DFT results

formula & symmetry & experiment & functional & bulk modulus [GPa] \\
\hline
CuP2 (copper diphosphide) & P2_1/c & - & r2SCAN+rVV10 & 103 \\
M-gadolinium orthoniobate & - & bulk modulus 164 GPa (powder, high-pressure X-ray diffraction) & r²SCAN & 144 \\
Zr2(CN2)N2 & P-3m1 & - & r²SCAN & 170 \\
Li2CuAl3Ge6N12 & Pc & - & r²SCAN & 174 \\
ZrNb2N4 (zirconium niobium nitride) & P6_3/mmc & - & r²SCAN & 295 \\
NaZr3Nb6N6S6 & P-31m & - & r²SCAN & 79 \\
GaAl3N4 (gallium aluminum nitride) & Cm & - & r2SCAN+rVV10 & 210 \\
Zn11Fe6Ti6O32 (zinc iron titanium oxide) & R-3m & - & r2SCAN+U & 170 \\
Pd2InAl intermetallic & P4/mmm & - & r²SCAN & 146 \\
NiPdF6 (nickel palladium fluoride) & R-3 & - & r2SCAN+U & 50 \\
Ca4Ag4Bi4Ge4(OH)3Se14Cl & P-1 & - & r2SCAN+rVV10 & 43 \\
ScMoO4 (scandium molybdenum oxide) & Pbcn & - & r2SCAN+U & 184 \\
CaIrO3 & R-3 & CaIrO3 (Cmcm): bulk modulus 180.2 GPa (powder, in situ x-ray diffraction under pressure) & r²SCAN & 153 \\
Li2Ca2SiTe & Pmc2_1 & - & r2SCAN+rVV10 & 36 \\
Be3Zn5As4I4 & P1 & - & r2SCAN+rVV10 & 35 \\
Li4BrCl3 & Pm-3m & - & r²SCAN & 33 \\
Ta2Ga5Al & P21 & - & r²SCAN & 145 \\
Co2Rh2Ga3Al & Pn-3m & - & r²SCAN & 188 \\
LuY3Ti4O14 (lutetium yttrium titanium oxide) & R-3m & - & r²SCAN & 205 \\
TaIr8 intermetallic & I4/mmm & - & r²SCAN & 359 \\
CuAu-ordered silver indium diselenide & P-4m2 & AgInSe2 (chalcopyrite, I-42d): bulk modulus 42 GPa & r2SCAN+rVV10 & 54 \\
CaHgCdF6 & P-6 & - & r2SCAN+rVV10 & 115 \\
MgZr4 intermetallic & I4/m & - & r²SCAN & 80 \\
GaBP2 & I-42d & - & r2SCAN+rVV10 & 123 \\